First-principles data

formula; symmetry; system; theory; volume [Å³/atom]; experiment
niobium monosulfide; P-6m2; +0.75% (0001) biaxial strain; DFT (PBEsol); 15.3; unstrained NbS (P-6m2): volume = 15.55 Å³/atom (diffraction)
BiK₆Na₆Sb₃; Cm; -; PET-MAD-S 1.6 (machine-learned potential); 36.2; -
β-tin monosulfide; -; +3% (001) biaxial strain; DFT (PBEsol); 24.0; unstrained SnS (Pnma): volume = 24.19 Å³/atom (diffraction)
C18H12P4; P-1; -; PET-OMat-S+D3(BJ) (machine-learned potential); 12.4; -